- EuAl2Ga2 (I4/mmm): PBE density 5.652 g/cm³, mean distance to the nearest neighbour 2.707 Å, lattice constant a 4.287 Å, lattice constant c 11.05 Å, mean distance from Ga to its 4 nearest neighbours 2.592 Å, mean distance from Al to its 4 nearest neighbours 2.621 Å; vs lab value: a = 4.334, c = 10.957 Å (single crystal, 85 K, synchrotron single-crystal X-ray diffraction)
- In16Se5S7 (Pm, no. 6): LDA density 5.882 g/cm³, mean distance to the nearest neighbour 2.620 Å, lattice constant a 12.00 Å, lattice constant b 3.966 Å, lattice constant c 14.57 Å, β of the conventional cell 90.08 °
- Hf3Zr3C2N4 (Pm, no. 6): r2SCAN density 10.16 g/cm³, mean distance to the nearest neighbour 2.273 Å, lattice constant a 5.632 Å, lattice constant b 3.248 Å, lattice constant c 7.948 Å, β of the conventional cell 90.03 °
- In2GaB3N3P3 (P31m, no. 157): PBE density 4.824 g/cm³, mean distance to the nearest neighbour 1.815 Å, lattice constant a 5.752 Å, lattice constant c 5.607 Å, mean distance from In to its 3 nearest neighbours 2.168 Å, mean distance from Ga to its 3 nearest neighbours 1.955 Å
- Al5SbP2As2 (P1, no. 1): PBEsol density 3.384 g/cm³, mean distance to the nearest neighbour 2.419 Å, lattice constant a 6.955 Å, lattice constant b 6.957 Å, lattice constant c 10.65 Å, mean distance from P to its 4 nearest neighbours 2.388 Å
- Si3Sn2C (P321, no. 150): r2SCAN density 4.597 g/cm³, mean distance to the nearest neighbour 2.080 Å, lattice constant a 6.626 Å, lattice constant c 6.339 Å, mean distance from Sn to its 4 nearest neighbours 2.587 Å, mean distance from C to its 4 nearest neighbours 1.995 Å
- Pd3PtSe4S4 (P-1, no. 2): PBEsol density 6.424 g/cm³, mean distance to the nearest neighbour 2.280 Å, lattice constant a 5.570 Å, lattice constant b 5.650 Å, lattice constant c 7.873 Å, mean distance from Pd to its 4 nearest neighbours 2.375 Å
- TaNbO5 (C2/m): PBEsol density 6.100 g/cm³, mean distance to the nearest neighbour 1.926 Å, lattice constant a 7.672 Å, lattice constant b 7.713 Å, lattice constant c 6.799 Å, β of the conventional cell 106.7 °
- Mo3Re (Pm-3n, no. 223): PBEsol density 12.86 g/cm³, mean distance to the nearest neighbour 2.556 Å, lattice constant a 4.966 Å, mean distance from Mo to its 14 nearest neighbours 2.886 Å; vs lab value: a = 5.018 Å (β-W type, at 22.3 at.% Re)
- ZnGeTe3 (Pm): PBEsol density 6.284 g/cm³, mean distance to the nearest neighbour 2.721 Å, lattice constant a 9.702 Å, lattice constant b 4.156 Å, lattice constant c 13.65 Å, β of the conventional cell 90.85 °
- In5AlN6 (P2/m, no. 10): r2SCAN density 7.922 g/cm³, mean distance to the nearest neighbour 2.237 Å, lattice constant a 5.607 Å, lattice constant b 3.229 Å, lattice constant c 7.931 Å, β of the conventional cell 90.04 °
- Ta2CP (P4/mmm): LDA density 12.77 g/cm³, mean distance to the nearest neighbour 2.358 Å, mean distance from C to its 6 nearest neighbours 2.361 Å, mean distance from P to its 6 nearest neighbours 2.361 Å
- TaNb3As4P4 (Cm, no. 8): PBEsol density 7.340 g/cm³, mean distance to the nearest neighbour 2.514 Å, lattice constant a 9.096 Å, lattice constant b 3.308 Å, lattice constant c 13.38 Å, β of the conventional cell 96.98 °
- LuAlO3 (R3c, no. 161): PBEsol density 8.344 g/cm³, mean distance to the nearest neighbour 1.930 Å, lattice constant a 5.188 Å, lattice constant c 12.80 Å; vs lab value: LuAlO3 (perovskite, Pnma): density = 8.34 g/cm³ (single crystal)
- SnSiGe2O8 (C2, no. 5): PBEsol density 3.796 g/cm³, mean distance to the nearest neighbour 1.719 Å, lattice constant a 7.053 Å, lattice constant b 7.027 Å, lattice constant c 7.416 Å, β of the conventional cell 90.03 °
- SnGe2Te2Se (P1, no. 1): PBEsol density 6.211 g/cm³, mean distance to the nearest neighbour 2.741 Å, lattice constant a 7.221 Å, lattice constant b 7.239 Å, lattice constant c 7.447 Å, mean distance from Te to its 6 nearest neighbours 3.025 Å